MgAl2O4 in I-42d / r²SCAN / average volume per atom 13.0 Å³ per atom [observed: MgAl2O4 (Fd-3m): volume = 9.45 Å³/atom (diffraction)]
tetragonal La2Cu3Al5 in P4mm / r²SCAN / ρ(300 K) for 8 nm × 8 nm wire from r2SCAN 31.1 micro-ohm cm
Se9S in P3121, (01-11) surface / r2SCAN+rVV10 (remark: may be polar) / surface formation energy 0.23 J/m²
tetragonal CuBe2GaSe4 in I-4, temperature: 300 / Boltzmann equation in PET-MAD, on a structure that the potential relaxed and DFT didn't / wave-like tunneling fraction of κ_L at room temperature from the Boltzmann transport equation with a machine learning potential 0.63 % / relative weight of the four-phonon channel in the scattering of phonons that carry heat, from MLIP-based Boltzmann transport at room temperature 8.9 % / phonon mean free path at 50% cumulative lattice thermal conductivity at room temperature (BTE, machine-learning potential) 204.7 nm / BTE-calculated a-axis lattice thermal conductivity κ_L at room temperature using a machine learning potential (MLP) 12.95 W/mK / κ_L along b at room temperature (BTE, MLIP) 12.95 W/mK / κ_ph ∥ c (300 K, BTE, ML potential) 11.33 W/mK
orthorhombic Rb2HgGe in Cmcm / r²SCAN / magnetic moment per atom 0.00 μB/atom
cubic platinum diiodide in Im-3m / r²SCAN / computed VBM–CBM gap 0.13 eV
hP6-tungsten diboride, spin-orbit: if heavy / Eliashberg theory (on r2SCAN's linear response, with PBEsol's spin-orbit correction) / isotropic Eliashberg T_c (r2SCAN, SOC-corrected where applicable) 0.0 K / anisotropic Eliashberg T_c (r2SCAN, with any spin-orbit correction) 0.0 K / λ_ep 0.14 / ω_log 33.0 meV / Sommerfeld constant from r2SCAN with any spin-orbit coupling correction included 0.90 mJ/(mol K²) / λ × mean-squared phonon energy from r2SCAN (SOC correction included, if any) 384 meV²
tetragonal CdZnI4 in I4_1cd / HSE / computed VBM–CBM gap 3.50 eV
rhombohedral Ba4RuO6 in R-3c / r²SCAN / maximum local magnetic moment 1.17 μB / saturation magnetization 0.00 T / energy change from FM to the most stable non-FM ordering -3 meV per magnetic atom
cubic Mg3GeBr3 in Pm-3m, (110) surface plane / GGA-PBEsol / work function Φ 5.31 eV
trigonal CsTlBa2V2O8 in P3 / r²SCAN / magnetic moment per atom 0.00 μB/atom
orthorhombic NiBe3 in Immm / r²SCAN / heat of formation -0.29 eV atom⁻¹
Ti5Al8B26 in P6/mmm, (0001) surface / r²SCAN / surface formation energy 1.05 J/m²
TlNbS3 in Pnma / r2SCAN+rVV10 / heat of formation -0.92 eV atom⁻¹
trigonal Nb19Ge5 in P-3, (12-32) surface plane / r²SCAN / work function Φ 3.83 eV
trigonal ScSiS in P3m1, wavelength: 633, thickness: 10 / PBEsol, for the best-conducting or the mean polarisation (remark: above a zero of ε1 at 1.69 eV that is too damped to count) / energy of the lowest-lying plasmon mode for the most conducting or the mean polarization 18.33 eV
triclinic magnesium pyroborate, temperature: 300 / Boltzmann equation in r2SCAN / average lattice thermal conductivity at room temperature from the Boltzmann transport equation with r2SCAN 10.94 W/mK / lowest directional κ_L at room temperature (r2SCAN) 8.42 W/mK / lattice thermal conductivity anisotropy κ_max/κ_min at room temperature (r2SCAN) 1.6 / mean relative phonon linewidth at room temperature (r2SCAN) 1.3 % / r2SCAN BTE coherent share of κ_lat at room temperature 5.00 %
monoclinic LiGe in P2/m / r²SCAN / crystal density 4.24 g/cm3 / energy above the convex hull of competing phases 51 meV per atom / E_coh 2.98 eV atom⁻¹ / electronic density of states at the Fermi level N(E_F) 0.23 per eV per atom [observed: LiGe (I41/a): density = 3.75 g/cm³]
orthorhombic Si16BC14N in Pmm2 / HSE / computed VBM–CBM gap 1.57 eV
orthorhombic Cs4MgBi2 in Pbca, (110) surface plane / r²SCAN / surface formation energy 0.23 J/m²
monoclinic Bi2Ti3O9 in C2/c / r2SCANh / computed VBM–CBM gap 3.27 eV
triclinic CaLa(O2)2F in P1 / r²SCAN / magnetic moment per atom 0.00 μB/atom
Cs2BiSb in P21/c, temperature: 300 / Boltzmann equation in r2SCAN+rVV10 / average κ_lat (r2SCAN+vdW, 300 K) 0.39 W/mK / worst-direction phonon thermal conductivity k_ph at room temperature (Boltzmann transport, r2SCAN) 0.31 W/mK / ratio of maximum to minimum directional lattice thermal conductivity at room temperature from the Boltzmann transport equation with the r2SCAN functional 1.59 / mean relative spectral width of the phonon modes at room temperature from Boltzmann transport theory at the r²SCAN level 4.10 % / r2SCAN BTE coherent share of κ_lat at room temperature 18.00 %
InMoO4 in Cmmm / r2SCAN+U / crystal density 6.31 g/cm3 / energy above the convex hull of competing phases 8 meV per atom